DFT results

At the r2SCAN+D3(BJ) level, TaPCl [Cm, no. 8] (+2% biaxial strain in the (001) plane) shows an a-axis lattice constant of 16.67 angstrom, a unit-cell parameter b of 3.389 angstrom, a cell parameter along the c axis of 6.488 angstrom, a volumetric mass density of 7.078 g/cm^3, an average nearest-neighbour interatomic distance of 2.428 angstrom and a shortest Ta nearest-neighbour distance of 2.426 angstrom.

According to DFT-r2SCAN, Ge3Si6C [R3m, no. 160] (+2% biaxial strain in the (0001) plane) has an a-axis lattice constant of 3.836 angstrom, a cell parameter along the c axis of 45.90 angstrom, a volumetric mass density of 3.393 g/cm^3, an average nearest-neighbour interatomic distance of 2.259 angstrom, a shortest Si nearest-neighbour distance of 1.908 angstrom and a longest center-to-vertex distance in the Si coordination polyhedron of 2.394 angstrom.

According to DFT-r2SCAN, MgCu2In2S5 [P1, no. 1] (Cm order) has an a-axis lattice constant of 3.953 angstrom, a unit-cell parameter b of 5.510 angstrom, a cell parameter along the c axis of 10.43 angstrom, a volumetric mass density of 4.181 g/cm^3 and an average nearest-neighbour interatomic distance of 2.353 angstrom.

According to DFT-r2SCAN, Mg2Au2Ga [Immm, no. 71] (+1% biaxial strain in the (010) plane) has an a-axis lattice constant of 4.301 angstrom, a unit-cell parameter b of 5.534 angstrom, a cell parameter along the c axis of 7.951 angstrom, a volumetric mass density of 8.989 g/cm^3, an average nearest-neighbour interatomic distance of 2.689 angstrom and a shortest Mg nearest-neighbour distance of 2.848 angstrom.

At the DFT-r2SCAN level, Mg2Cd5S5Se2 [Cm, no. 8] shows an a-axis lattice constant of 13.80 angstrom, a unit-cell parameter b of 4.169 angstrom, a cell parameter along the c axis of 12.46 angstrom, a volumetric mass density of 4.320 g/cm^3, an average nearest-neighbour interatomic distance of 2.515 angstrom and a lattice angle β of the conventional cell of 95.40 deg.

According to DFT-r2SCAN, Hg4Se3Te [R3m, no. 160] (+1% biaxial strain in the (0001) plane) has an a-axis lattice constant of 4.494 angstrom, a cell parameter along the c axis of 43.21 angstrom, a volumetric mass density of 7.693 g/cm^3, an average nearest-neighbour interatomic distance of 2.704 angstrom, a shortest Hg nearest-neighbour distance of 2.670 angstrom and a longest center-to-vertex distance in the Hg coordination polyhedron of 2.846 angstrom.

According to DFT-HSE06, alpha-AgAlO2 has an a-axis lattice constant of 2.889 angstrom, a cell parameter along the c axis of 18.33 angstrom, a volumetric mass density of 6.277 g/cm^3, an average nearest-neighbour interatomic distance of 1.966 angstrom, a shortest O nearest-neighbour distance of 1.921 angstrom and a longest center-to-vertex distance in the O coordination polyhedron of 2.101 angstrom. In the lab, it shows a = 2.89, c = 18.27 Å (3-layer polytype, powder).

At the DFT-r2SCAN level, Ta2Co [I4/mcm, no. 140] (+3% uniaxial strain along [110]) shows an a-axis lattice constant of 6.121 angstrom, a cell parameter along the c axis of 4.952 angstrom, a volumetric mass density of 15.08 g/cm^3, an average nearest-neighbour interatomic distance of 2.564 angstrom, a shortest Co nearest-neighbour distance of 2.476 angstrom and a longest center-to-vertex distance in the Co coordination polyhedron of 2.643 angstrom. As measured, unstrained Ta2Co (I4/mcm) has a = 6.116, c = 4.969 Å (diffraction).